* In5SnSb2AsTe (space group P1): BEEF-vdW E_form -0.14 eV atom⁻¹
* Hf₄Fe₃Zn (space group P4/mmm, #123): LDA (remark: doubtful: it includes the strain energy of another functional's geometry) E_form -0.37 eV atom⁻¹
* BaHfSn2O6 (space group P4mm): PBEsol E_form -2.45 eV atom⁻¹
* Fe5Co2Pd (space group R3m): PBEsol E_form 0.08 eV atom⁻¹
* Ag₂Ga₂SeTe₃ (space group Fmm2, #42): PBEsol E_form -0.09 eV atom⁻¹
* C₉H₁₀P₂ (space group P2₁, #4): r²SCAN+D3(BJ) E_form 0.06 eV atom⁻¹
* TaPtNi₂ (space group P4/mmm, #123): RPA@PBEsol (remark: doubtful: it includes the strain energy of another functional's geometry) E_form -0.36 eV atom⁻¹
* Nb₂GaC (space group R-3m, #166): r²SCAN-L E_form -0.51 eV atom⁻¹
* NiCu (space group Pm-3m, #221): r2SCAN E_form 0.11 eV atom⁻¹
* Ti2BAs (space group Cmcm): LDA (remark: doubtful: it includes the strain energy of another functional's geometry) E_form -0.80 eV atom⁻¹
* VCd₃ (space group Pm-3m, #221): LDA (remark: doubtful: it includes the strain energy of another functional's geometry) E_form 0.33 eV atom⁻¹
* GaAsO₄ (space group C222₁, #20): r2SCAN E_form -1.65 eV atom⁻¹ [measured: GaAsO4 (P3121): formation enthalpy -240.6 kcal/mol (298 K)]
* CsLiAgF6 (space group P-31c): PET-MAD-S 1.6 (machine-learned potential) E_form -1.97 eV atom⁻¹
* BaAgGa₃ (space group I4mm, #107): TM (remark: doubtful: the cell isn't fully relaxed) E_form -0.38 eV atom⁻¹
* WMo₂Ru₂ (space group I4mm, #107): PET-OMat-S (machine-learned potential) E_form 0.16 eV atom⁻¹
* ScP (space group P-6m2, #187): PBEsol E_form -1.24 eV atom⁻¹ [measured: ScP (Fm-3m): formation enthalpy -343 kJ/mol (298 K, Knudsen effusion at 1767-2209 K)]
* CaIn2As (space group P4/mmm): HSE06 E_form -0.44 eV atom⁻¹
* CaAu₅Si₂ (space group Immm, #71): LDA E_form -0.37 eV atom⁻¹
* LaPd₆Bi (space group P4/mmm, #123): HSE06 (remark: doubtful: it includes the strain energy of another functional's geometry) E_form -0.70 eV atom⁻¹
* HNiO₂ (space group Pmn2₁, #31): r²SCAN+rVV10 E_form -1.05 eV atom⁻¹ [measured: HNiO2 (phase not stated): formation enthalpy -391.2 kJ/mol (298 K)]
* SnGeSe₂ (space group C2/m, #12): PET-MAD-S 1.6 (machine-learned potential) E_form -0.27 eV atom⁻¹
* RhCo (space group R-3m): MACE-MPA-0 (machine-learned potential) E_form 0.08 eV atom⁻¹
* Mn3Co2IrSi6 (space group C2/m): PBEsol E_form -0.55 eV atom⁻¹
* Ta₂W₆NbMo (space group Amm2, #38): MACE-MPA-0 (machine-learned potential) E_form -0.07 eV atom⁻¹
* NiAu₄ (space group I4/mmm, #139): r²SCAN+rVV10 E_form 0.04 eV atom⁻¹
* PtIn₂ (space group I4/mcm, #140): PBEsol E_form -0.41 eV atom⁻¹
* Pb2GeHgTe4 (space group Cmmm): PET-OMat-S (machine-learned potential) E_form -0.19 eV atom⁻¹
* CoNi₂Ga (space group P4/mmm, #123): AM05 (remark: doubtful: it includes the strain energy of another functional's geometry) E_form -0.21 eV atom⁻¹
* Cu2CdO4 (space group I41/a): vdW-DF-cx E_form -0.79 eV atom⁻¹
* TaNbZr₂Ti₄As₄ (space group Amm2, #38): LDA (remark: doubtful: it includes the strain energy of another functional's geometry) E_form -0.84 eV atom⁻¹
* Sr₂CuNi₃P₄ (space group P-4m2, #115): PET-OMat-S (machine-learned potential) E_form -0.72 eV atom⁻¹
* CuP2MoSe6 (space group C2): HSE06 (remark: doubtful: it includes the strain energy of another functional's geometry) E_form -0.27 eV atom⁻¹